Calculated properties

crystal	symmetry	case	experiment	theory	remark	volume [Å³ per atom]
HfTe	I4_1md, No. 109	-	-	r2SCAN+SOC	-	23.5
AgCuIn2Te4	I-4, No. 82	at 4 GPa	-	PBE0	-	29.9
W2VSi2C5	P3m1, No. 156	-	-	optB88-vdW	-	11.7
SnTeSe	Pmn2_1, No. 31	-	-	r2SCAN+SOC	-	31.9
Au	Fm-3m, No. 225	+1.5% uniaxial strain along [001]	unstrained Au (Fm-3m): volume 16.96 Å³/atom (diffraction)	WC	doubtful: the k-mesh, or the interpolation on it, may be too coarse	17.1
MgCd3HgSe5	R3m, No. 160	-	-	PET-OMat-S+D3(BJ) (machine-learned potential)	-	28.3
HfZr2Cu	P4/mmm, No. 123	-0.8% biaxial strain in the (001) plane	-	HSE06	-	20.1
RbLiGa2S4	I-4, No. 82	-	-	HSE06	-	24.0